BiTlSeTe [P-6m2]
functional: BEEF-vdW
remark: without LO-TO splitting
ω_max(Γ): 142 cm-1

Ti₂NbN₃ [Immm, #71]
functional: PET-MAD-S 1.6 (machine-learned potential)
remark: without LO-TO splitting
ω_max(Γ): 554 cm-1

copper thiophosphate [P4̄3m, #215]
functional: PET-OMAD-S (machine-learned potential)
remark: without LO-TO splitting
ω_max(Γ): 442 cm-1
measured: Cu3PS4 (Pmn21): highest zone-centre phonon = 539 cm⁻¹ (298 K, A' mode, IR and Raman)

Ba₂In [P6̄2m, #189]
functional: WC
remark: without LO-TO splitting
ω_max(Γ): 113 cm-1

SnZnTe₂ [P3m1, #156]
functional: PET-MAD-S 1.6+D3(BJ) (machine-learned potential)
remark: without LO-TO splitting
ω_max(Γ): 214 cm-1

IrCoNi₄Al₆ [I4mm, #107]
functional: PBEsol
remark: without LO-TO splitting
ω_max(Γ): 377 cm-1

TiNb₄Mo₅ [P4/mmm, #123]
functional: PET-OMat-S (machine-learned potential)
remark: without LO-TO splitting
ω_max(Γ): 261 cm-1

PtNi₂CuAl₄ [P4mm, #99]
functional: HSE06
remark: without LO-TO splitting
ω_max(Γ): 370 cm-1

Y₂Pt₂O₅ [P4₂/m, #84]
functional: PBEsol
remark: without LO-TO splitting
ω_max(Γ): 635 cm-1

Rb₂AsSiH [P2₁/m, #11]
functional: PBEsol
remark: without LO-TO splitting
ω_max(Γ): 1701 cm-1

Mg₂AgAlSe₄ [I4̄2m, #121]
functional: r²SCAN
remark: without LO-TO splitting
ω_max(Γ): 357 cm-1

Fe₂Mn [Cmcm, #63]
functional: LDA
remark: without LO-TO splitting
ω_max(Γ): 300 cm-1

dolomite CaMgC₂O₆, -0.8% uniaxial strain parallel to [112̄0]
functional: PBEsol
remark: without LO-TO splitting
ω_max(Γ): 1441 cm-1
measured: unstrained CaMgC2O6 (R-3): highest zone-centre phonon = 1441 cm⁻¹ (295 K, Raman)

Na2MgCl2Br2 [Cmmm]
functional: SevenNet-0+D3(BJ) (machine-learned potential)
remark: without LO-TO splitting
ω_max(Γ): 261 cm-1

Ru2BiO6 [P-31m]
functional: PBEsol
remark: without LO-TO splitting
ω_max(Γ): 591 cm-1

C₁₂H₁₆NiO₂S₈ [P1̄, #2], pressurized to 4 GPa
functional: PET-MAD-S 1.6+D3(BJ) (machine-learned potential)
remark: without LO-TO splitting
ω_max(Γ): 3149 cm-1